Hf₂ZrSn₂Se₁₀ [P3̄m1, No. 164] ((0001) in-plane biaxial strain of -1%) was studied in rev-vdW-DF2, where its atomic volume equals 25.2 Å³/atom.
Within PBEsol, Mg₂Pd₆B [Fm3̄m, No. 225] (uniaxial [110] strain of -1.5%) is found to have an atomic volume of 14.2 Å³/atom.
Au6AgAl2 [Fmmm] was studied in HSE06, where its atomic volume equals 16.9 Å³/atom.
Within PET-OMat-S (machine-learned potential), HfMo2Si3C6 [P3m1] is found to have an atomic volume of 12.1 Å³/atom.
RhCo₃Ni₂Ga₆ [I4/mmm, No. 139] was studied in r2SCAN (remark: doubtful), where its atomic volume equals 12.2 Å³/atom.
CaInAlF6 [P312] was studied in vdW-DF-C09, where its atomic volume equals 16.5 Å³/atom.
Within PET-MAD-S 1.6 (machine-learned potential), K₄Na₂SbBi [P6̄m2, No. 187] is found to have an atomic volume of 38.8 Å³/atom.
Measurements on unstrained Bi2O2Se (I4/mmm) find a volume of 18.49 Å³/atom (diffraction). Within PBEsol, bismuth oxyselenide (Bi₂O₂Se) [I4/mmm, No. 139] (uniaxial [100] strain of +1.5%) is found to have an atomic volume of 18.3 Å³/atom.
GeH₂F₂ [C2/m, No. 12] was studied in r2SCAN+rVV10 (remark: doubtful), where its atomic volume equals 13.5 Å³/atom.
Within SevenNet-0 (machine-learned potential), YCoSi₂ [Cmcm, No. 63] is found to have an atomic volume of 16.4 Å³/atom.
Within PBEsol+D3(BJ), TeAsBr [P3m1, No. 156] is found to have an atomic volume of 26.2 Å³/atom.
In experiments on Sr2YTaO6 (P21/c) at ambient pressure, the volume is 14.04 Å³/atom (293 K, diffraction). Within PET-OMat-S (machine-learned potential), double perovskite strontium yttrium tantalate (P = 8 GPa) is found to have an atomic volume of 13.7 Å³/atom.
Experimentally, MoAl5 (P321) has a volume of 15.45 Å³/atom (diffraction). MoAl₅ [P321, No. 150] was studied in HSE12s, where its atomic volume equals 15.1 Å³/atom.
Ta₃Zr₂Fe₂ [C2/m, No. 12] ((001) in-plane biaxial strain of -2.4%) was studied in r2SCAN, where its atomic volume equals 17.1 Å³/atom.
FeWCl₇ [P1, No. 1] was studied in rev-vdW-DF2, where its atomic volume equals 24.2 Å³/atom.
Within PBEsol, Mo₄AlSn [I422, No. 97] is found to have an atomic volume of 16.6 Å³/atom.